Q: What does r²SCAN+D3(BJ) give for wurtzite GaSb (P63mc)?
A: The theoretical Eg is 0.45 eV.
Measurements on GaSb (P63mc) find a band gap of 0.84 eV (nanostructure, monochromated valence EELS onset).

Task: estimate the HSE06@PBE result for trigonal Al3BGa2N6 (P31m) (+2% biaxial strain in the (0001) plane).
Answer: theoretical Eg 4.35 eV

Task: estimate the HSE06 result for a two-dimensional (2D) nanosheet of Sc2Se2Te.
Answer: theoretical Eg 1.23 eV

Task: estimate the HSE06@PBE result for monoclinic ordered Ge0.5Si0.5O2 (C2) (-1.2% uniaxial strain along [100]).
Answer: theoretical Eg 5.86 eV

Task: estimate the HSE06@PBE result for tetragonal BCa3N3 (P4/mmm) (+0.75% uniaxial strain along [100]).
Answer: theoretical Eg 1.58 eV

Task: estimate the PBE0@PBE result for rhombohedral AlF3 (at 6 GPa).
Answer: theoretical Eg 11.42 eV
As measured, AlF3 (R-3c) at ambient pressure has a band gap of 11.0 eV (approximate value).

Q: What does GFN1-xTB (tight binding) give for HfTi3O8 (C2/m) (+1.5% uniaxial strain along [001])?
A: The theoretical Eg is 1.40 eV.

Task: estimate the PBE result for monoclinic CdCu3O4 (Cm).
Answer: theoretical Eg 0.00 eV

Task: estimate the AM05 result for hexagonal CuO (P6_3mc) (at 2.5 GPa).
Answer: theoretical Eg 0.00 eV

Task: estimate the LDA result for trigonal BFeN2 (P-3m1) (at 8 GPa).
Answer: theoretical Eg 0.00 eV

Q: What does WC give for rhombohedral Cl3CsGe (R3m) (-0.75% biaxial strain in the (0001) plane)?
A: The theoretical Eg is 0.94 eV.

Task: estimate the HSE06 result for rhombohedral KMn2O3Rb (R-3m) (at 3 GPa).
Answer: theoretical Eg 0.00 eV

Q: What does PBE+D3 give for rhombohedral SSe5Sn3 (R3)?
A: The theoretical Eg is 0.46 eV.
When SSe5Sn3 (alloy, P-3m1) is measured, the optical gap is 1.41 eV (300 K, piezoreflectance).

Q: What does PBE0@PBE give for Cd4S3Te (Cm)?
A: The theoretical Eg is 1.94 eV.

Q: What does r2SCAN give for CuCoAl2 (Fm-3m) (on the lattice of IrCoAl2)?
A: The theoretical Eg is 0.00 eV.

Task: estimate the PBEsol result for HfTi2VO8 (Imm2).
Answer: theoretical Eg 0.00 eV

Task: estimate the GW (G₀W₀@PBE) result for monoclinic HfO8SiTi2 (Pm).
Answer: theoretical Eg 3.52 eV

Q: What does GW (G₀W₀@PBE) give for tetragonal OZn (P4_2/mnm)?
A: The theoretical Eg is 1.97 eV.
Measurements on OZn (P63mc) find a band gap of 3.2 eV (300 K).

Q: What does LDA give for ilmenite-type MnO3Sn (R-3) (-3% biaxial strain in the (0001) plane)?
A: The theoretical Eg is 0.00 eV.

Q: What does HSE06@PBE give for cubic CaHfO6SrZr (F-43m)?
A: The theoretical Eg is 5.38 eV.

Task: estimate the vdW-DF-C09 result for tetragonal ordered Zr0.75Ti0.25O2 (I-42m) (-1% biaxial strain in the (110) plane).
Answer: theoretical Eg 3.36 eV

Task: estimate the r2SCAN result for tetragonal Co2PtSi6 (I4/mmm).
Answer: theoretical Eg 0.00 eV

Task: estimate the GW (G₀W₀@PBE) result for rhombohedral Al2LaO6Y (R32).
Answer: theoretical Eg 6.92 eV

Task: estimate the HSE06 result for trigonal AlO3Sc (P3m1) (at 4.5 GPa).
Answer: theoretical Eg 5.51 eV